V₃CrO₈ in C2/m was studied in DFT-PBE, where its volume equals 9.9 Å³/atom.
Within DFT-PBE, S₃MoO₁₂ in R3̄ is found to have a volume of 10.4 Å³/atom.
Within DFT-PBEsol, Mo₆NiSe₈ in R3̄ is found to have a density of states within about 0.4 eV of the Fermi level of 0.710 states/eV per atom, a spin polarisation near the Fermi level of -5.93 % and a largest spin moment on one atom of 0.155 μB.
Hf₄CN₃ in Cmmm was studied in revTPSS, where its density of states within about 0.2 eV of the Fermi level equals 0.251 states/eV per atom.
RuMnO₄ in Pmmm ((001) biaxial strain, ε = -2%) was studied in DFT-PBEsol, where its volume equals 9.5 Å³/atom.
Within non-SCC DFTB (tight binding), α-quartz SiO2 in P3221 is found to have a volume of 12.3 Å³/atom. Experiment gives it a volume of 12.57 Å³/atom (diffraction).
FePtNi₂ in R3̄m was studied in DFT (LDA), where its net moment equals 1.04 μB/atom.
NiSi2 in Fm-3m (+3.6% uniaxial strain along [001], other dimensions held) was studied in DFT-PBE (remark: without LO-TO splitting), where its top optical phonon equals 305 cm-1.